Simulation summary

Within r²SCAN+D3, tetragonal Cd12Ge17B8O58 (space group P-4) is found to have a theoretical E_g^dir of 2.92 eV.

Within PBE, Tl2SnS3 (space group C2/m) is found to have a mean atomic volume of 29.6 Å³/atom. Experiment gives it a volume of 27.15 Å³/atom (diffraction).

Within PET-MAD (a learned potential that was trained on r²SCAN), at its own relaxed structure and not DFT's, orthorhombic lithium metasilicate (space group Cmc21) is found to have a ΔH_f of -2.75 eV per atom. Experimentally, it has a formation enthalpy of -1648.1 kJ/mol (298 K).

Within r²SCAN+D4, skutterudite CeFe4P12 is found to have an elastic stiffness constant C33 of 385 GPa, an elastic stiffness constant C44 of 142 GPa and an elastic stiffness constant C66 of 142 GPa.

Within revPBE, trigonal titanium dibromide (space group P-3m1) is found to have a ΔH_f of -1.07 eV per atom. Measurements on TiBr2 (P-3m1) find a formation enthalpy of -1.407 eV/atom (298 K).

Within optB88-vdW, chalcopyrite copper iron sulfide (remark: in its own antiferromagnetic order) is found to have a magnetization M of 0.00 μ_B/atom.

wolframite indium tantalate (space group P2/c) was studied in BEEF-vdW, where its ΔH_f equals -2.36 eV per atom.

Ta4AlC3 MAX phase was studied in PBE (remark: the same as without the splitting, since it is a metal in PBE), where its highest zone-center phonon frequency with LO-TO splitting equals 704 cm^-1.

FeB-type lanthanum monosilicide (space group Pnma) was studied in optB86b-vdW, where its unit cell dimension a equals 8.429 angstrom, its unit-cell parameter b equals 3.988 angstrom and its c-axis length equals 6.009 angstrom. Experiment gives it a = 8.38, b = 3.99, c = 6.02 Å (diffraction, on the paper's own axes).

olivine-type lithium nickel phosphate was studied in HSE06, where its site-resolved spin magnetic moment of Ni equals 1.74 Bohr magnetons. As measured, it has an ordered moment of 2.2 μB (olivine, for Ni).

hexagonal cerium sesquioxide was studied in r2SCAN, where its crystal cohesive energy equals 6.93 eV per atom.

cubic chromium (space group Im-3m) was studied in AM05, where its mean atomic volume equals 11.1 Å³/atom. Experimentally, Cr (Im-3m) has a volume of 11.99 Å³/atom (diffraction).

blue gold (AuIn2) was studied in HSE06, corrected for spin-orbit coupling, where its ΔH_f equals -0.29 eV per atom. As measured, it has a formation enthalpy of -18 kcal/mol (298.15 K).

scheelite-type strontium tungstate was studied in r²SCAN+rVV10, where its ΔH_f equals -2.92 eV per atom. In the lab, it shows a formation enthalpy of -393 kcal/mol (298 K).

mullite-type PbAlO(BO3) was studied in vdW-DF2, where its mean atomic volume equals 12.3 Å³/atom. Experiment gives it a volume of 11.33 Å³/atom (diffraction).

Within BEEF-vdW, half-Heusler HfCoSb is found to have a bulk modulus K of 137 GPa.

Within PBE0, layered LCO (remark: the highest of several in any direction) is found to have a long-wavelength LO phonon frequency ω_LO of 740 cm^-1.

orthorhombic sodium ferrite (space group Pna21) was studied in PBE, where its theoretical E_gap equals 1.59 eV.

pyrochlore yttrium dititanate (space group Fd-3m) was studied in revPBE, where its aggregate shear modulus equals 94.8 GPa, its polycrystalline Young's modulus E equals 241 GPa, its Poisson's ratio of a randomly oriented polycrystal equals 0.272, its elastic stiffness constant C11 equals 320 GPa, its elastic stiffness constant C12 equals 104 GPa and its elastic stiffness constant C13 equals 104 GPa. As measured, Y2Ti2O7 (Fd-3m) has a C11 of 329.5 GPa (single crystal, resonant ultrasound spectroscopy).

Within HSE06+D3, B2 ScRu is found to have a unit cell dimension a of 3.135 angstrom. When it is measured, a = 3.203 Å (diffraction).

orthorhombic cadmium orthosilicate (space group Fddd) was studied in PBEsol, where its mean atomic volume equals 12.4 Å³/atom.

Within optB88-vdW, chalcopyrite zinc tin phosphide (space group I-42d) is found to have a mean atomic volume of 23.2 Å³/atom.

Within revPBE+D3, Ba2BiFeS5 (space group Pnma) is found to have a ΔH_f of -1.29 eV per atom.

Within r²SCAN-L, B2 HfRu (space group Pm-3m) is found to have a ΔH_f of -0.81 eV per atom. When it is measured, the formation enthalpy is -184 kJ/mol (by calorimetry).

chalcopyrite silver thiogallate (space group I-42d) was studied in rVV10, where its aggregate shear modulus equals 18.2 GPa, its polycrystalline Young's modulus E equals 49.8 GPa, its Poisson's ratio of a randomly oriented polycrystal equals 0.367, its elastic stiffness constant C11 equals 82.0 GPa, its elastic stiffness constant C12 equals 55.8 GPa and its elastic stiffness constant C13 equals 54.2 GPa. Experimentally, it has a shear modulus of 19 GPa, a Young's modulus of 52 GPa, a Poisson's ratio of 0.37, a C11 of 87.9 GPa (tetragonal, single crystal, 298 K), a C12 of 58.4 GPa (tetragonal, single crystal, 298 K) and a C13 of 59.2 GPa (chalcopyrite, Brillouin scattering).

Ni2TiSn (space group Fm-3m) was studied in PBEsol, where its magnetization M equals 0.00 μ_B/atom.

triclinic Tl4Ta2S11 (space group P-1) was studied in r²SCAN+D3, where its ΔH_f equals -0.67 eV per atom.

rock salt cesium hydride (space group Fm-3m) was studied in PET-MAD (a learned potential that was trained on r²SCAN), at its own relaxed structure and not DFT's, where its mean atomic volume equals 32.4 Å³/atom. When it is measured, the volume is 32.40 Å³/atom (diffraction).

Within r²SCAN with independent particles and r²SCAN's gap, zinc blende gallium arsenide (space group F-43m) (structure relaxed at the r²SCAN level) (remark: at long wavelengths) is found to have a refractive index of 3.42 and a refractive index anisotropy (Δn) of 0.000. As measured, GaAs (F-43m) has a refractive index of 3.5 (near infrared).

CsCl-type thallium(I) bromide was studied in r2SCAN, where its high-frequency dielectric constant ε_∞ equals 5.45. Experiment gives it an electronic permittivity of 5.34 (cubic).

Within revPBE+D3, rock salt scandium nitride is found to have a ΔH_f of -2.08 eV per atom. When ScN (Fm-3m) is measured, the formation enthalpy is -313.8 kJ/mol, or -1.626 eV/atom (298.15 K).

Within AM05, B1 lithium hydride is found to have an elastic stiffness constant C33 of 86.1 GPa, an elastic stiffness constant C44 of 47.1 GPa and an elastic stiffness constant C66 of 47.1 GPa. When it is measured, the C44 is 46.2 GPa (NaCl type, single crystal, 298 K, 7Li isotope, ultrasonic).